Calculated properties

Compound	Space group	System	experimental value	Method	Remark	Theoretical energy gap [eV]
WReS2Te2	P-3m1	-	-	rSCAN	-	0.00
Cu1 Sc1 Te2	P-4m2	-	-	HSE06+D3(BJ)	-	2.02
O6 Pd3 Zn1	Cmmm	-	-	mBJ	-	0.58
Cr<sub>2</sub>GaC MAX phase	P6<sub>3</sub>/mmc	-	band gap 0 eV (Cr2AlC type, a metal, no gap)	AM05	-	0.00
SnGe2	P6222	-	-	r2SCAN	-	0.00
ZnMnSi	P4/nmm	-	-	OFR2	not the ground state	0.00
Al3 F4 S4 Sc1	P3m1	on the lattice of Al3GaS4F4	-	HSE06+D3	-	4.76
Pb5 Se4 Te1	R3m	-	-	HSE06	-	1.15
C<sub>6</sub>H<sub>8</sub>P<sub>2</sub>	P2<sub>1</sub>/c	-	-	r2SCAN+D3(BJ)	doubtful: the cell isn't fully relaxed	1.43
C5 Nb2 Si3	I-4m2	-	-	HSE06	-	0.00
Cs2H2SSe	P1	-	-	HSE06	-	4.03
Hf7 Te1	Fm-3m	-	-	HSE06	-	0.00
HfGeN2O	Cc	-1.5% biaxial strain in the (001) plane	-	GW (G0W0 from r2SCAN)	-	4.93
Ca1 Cu1 O2	Cmmm	-	Ca1 Cu1 O2 (P4/mmm): band gap 1.5 eV	LDA+U	-	0.00
As2 Ga3 P1	I-4m2	-	-	evGW0@r2SCAN	-	2.01
C<sub>18</sub>H<sub>10</sub>Cl<sub>2</sub>O<sub>2</sub>S<sub>2</sub>	P-1	-	optical gap 2.08 eV (295 K, optical spectroscopy)	vdW-DF-cx	-	1.30
MoTiSe3Te	Cm	-	-	HSE06	-	0.00
F1 Nb2 O7 Sb1	Cmmm	+1.5% biaxial strain in the (001) plane	-	PBEsol	-	1.13
Hf2 Mo1 O10 W1	Pm	-0.5% biaxial strain in the (001) plane	-	r2SCAN	-	1.24
Ca2TaO3	Immm	at 4 GPa	-	HSE06	-	0.00
Al2 As5 In6 Sb3	R3m	at 2 GPa	-	SOGGA	-	0.00
H6 Ni1 Pb1	R-3m	-	-	B1WC	-	3.11
Co1 Pt1 Rh1 Ta1	Pmmm	-0.5% uniaxial strain along [001]	-	PBEsol	-	0.00
C<sub>12</sub>H<sub>6</sub>Se<sub>6</sub>	C2/c	-	-	HSE06+D3(BJ)	-	1.67
ZrFe2In	P4/mmm	-	-	HSE06	-	0.00
C<sub>6</sub>H<sub>12</sub>N<sub>3</sub>OP	R3m	at 8 GPa	-	MS1	-	4.74
Si1 Y2 Zn1	P4/mmm	on the lattice of La2ZnSi	-	HSE06	-	0.00
Ca1 Ge1 In2 O6	R-3	-	-	SCAN	-	2.82
Ag2 Pd3 Sn1	Cmmm	-	-	optB88-vdW	-	0.00
Hg2 Mg1 Te3	P-3m1	-	-	r2SCAN	-	0.00
Co1 Ni3	P-6m2	+1.5% biaxial strain in the (0001) plane	-	HSE06	-	0.00
Eu1 In1 Zn1	Imm2	+0.8% biaxial strain in the (001) plane	-	HSE06	-	0.00